Calculated properties

rSCAN predicts that cubic CdS in Fm-3m (cell parameters taken from CaS) has a calculated minimum direct band gap of 1.501 eV. In experiments on unstrained CdS (P63mc), the band gap is 2.58 eV (at 1.3 K).

B3LYP predicts that rock-salt LiF has a calculated minimum direct band gap of 12.07 eV. When it is measured, the band gap is 13.7 eV (single crystal, optical absorption).

r²SCAN predicts that tetragonal SnAl2SrO6 in I-42m (at 4 GPa) has a calculated minimum direct band gap of 1.496 eV.

GW (G0W0 from PBE) predicts that trigonal GaInP2 in P3m1 (ε_[11-20] = +2%, uniaxial) has a calculated minimum direct band gap of 1.191 eV. Measurements on unstrained Ga0.5In0.5P (alloy, F-43m) find a band gap of 1.9 eV (298 K, direct, random alloy (disordered Ga/In)).

PBEsol predicts that GeSiO4 in I-4 (-1.2% biaxial strain in the (110) plane) has a calculated minimum direct band gap of 4.854 eV.

PBEsol predicts that GeZrO3 in Amm2 has a calculated minimum direct band gap of 2.965 eV.

HSE06@PBE predicts that WMoSe3Te in P3m1 has a calculated minimum direct band gap of 1.600 eV.

HSE06@PBE gives Sr2SeCl2 in Ibam (on the lattice of Sr2SCl2) a calculated minimum direct band gap of 3.495 eV.

LDA gives trigonal Mo2W2Se7Te in P3m1 ((0001)-plane biaxial strain: +2%) a calculated minimum direct band gap of 1.026 eV.

PBE0 predicts that rhombohedral RbIF2 in R-3m has a calculated minimum direct band gap of 4.907 eV.

HSEsol predicts that trigonal Sc2Ge2Te5 in P-3m1 (+2.4% axial strain along [11-20] at fixed cross-section) has a calculated minimum direct band gap of 1.052 eV.

PBEsol gives orthorhombic LuGaO3 in Imm2 a calculated minimum direct band gap of 3.343 eV.